First-principles data

compound & symmetry & system & theory & remark & formation energy [eV atom⁻¹] & experimental value \\
\hline
FeCo3GeSi3 & R3 & - & PBEsol & - & -0.57 & - \\
rhombohedral HfSiCN & R3m, rhombohedral & - & PET-OMat-S (machine-learned potential) & - & -0.40 & - \\
orthorhombic AgGa$_2$As$_2$ & Cmmm, orthorhombic & - & r2SCAN & - & 0.17 & - \\
orthorhombic RbKS$_3$ & Cmc2$_1$, orthorhombic & - & PBEsol & - & -0.84 & - \\
c-HfO$_2$ & - & - & PBE+D3(BJ) & - & -3.45 & HfO2 (phase not stated): formation enthalpy = -1136 kJ/mol, or -3.925 eV/atom \\
hexagonal TiSiC$_2$ & P6$_3$mc, hexagonal & - & r2SCAN & doubtful: it includes the strain energy of another functional's geometry & -0.26 & - \\
orthorhombic ordered Hf$_{0.5}$Ti$_{0.5}$C & Pmmn, orthorhombic & - & PET-OMAD-S (machine-learned potential) & - & -0.92 & - \\
orthorhombic Zr$_2$HfN$_3$ & Immm, orthorhombic & - & PBE & doubtful: it includes the strain energy of another functional's geometry & -1.93 & - \\
monoclinic SnSiO$_3$ & Cm, monoclinic & - & SevenNet-l3i5+D3(BJ) (machine-learned potential) & - & -2.02 & - \\
NaYF4 & R-3m & - & SevenNet-0 (machine-learned potential) & - & -3.62 & NaYF4 (alloy, P-6): formation enthalpy = -2311 kJ/mol, or -3.992 eV/atom (298 K, oxide melt solution calorimetry) \\
tetragonal InCuO & P$\bar{4}$2m, tetragonal & - & PBEsol & - & -0.37 & - \\
monoclinic K$_2$BiSbS$_4$ & C2/m, monoclinic & - & PBEsol & - & -0.77 & - \\
CaZn3O4 & P3m1 & - & PBE & - & -1.89 & - \\
β-Ge$_3$N$_4$ & - & initial structure: P63 & PET-OMat-S (machine-learned potential) & - & -0.10 & Ge3N4 (phase not stated): formation enthalpy = -15.1 kcal/mol, or -0.0935 eV/atom (298 K) \\
tetragonal Ge$_2$SnTiO$_6$ & P4/mmm, tetragonal & - & PBE & - & -1.50 & - \\
W3ReSe2Te6 & No. 6 & - & LDA & doubtful: it includes the strain energy of another functional's geometry & -0.12 & - \\
cubic AgAl$_5$S$_8$ & F$\bar{4}$3m, cubic & - & PET-OMat-S+D3(BJ) (machine-learned potential) & - & -1.08 & - \\
Ba2BiNbO6 & Amm2 & - & MACE-MPA-0 (machine-learned potential) & - & -2.52 & - \\
trigonal BaGeMoO$_6$ & P312, trigonal & - & PBE & - & -2.13 & - \\
tetragonal Sr$_3$Zr$_2$SnO$_9$ & P4/mmm, tetragonal & - & MACE-MPA-0 (machine-learned potential) & - & -3.01 & - \\
orthorhombic TaCoCu & Imma, orthorhombic & - & r2SCAN & doubtful: a missing or small moment may come from starting with too little spin, or none & 0.06 & - \\
orthorhombic TiMo & Cmmm, orthorhombic & - & r2SCAN & - & -0.07 & - \\
monoclinic Al$_6$Se$_7$ & P2$_1$/m, monoclinic & - & PBEsol & - & -0.65 & - \\
trigonal Ta$_2$TiC$_3$ & P$\bar{3}$m1, trigonal & - & PET-MAD-S 1.6 (machine-learned potential) & - & -0.87 & - \\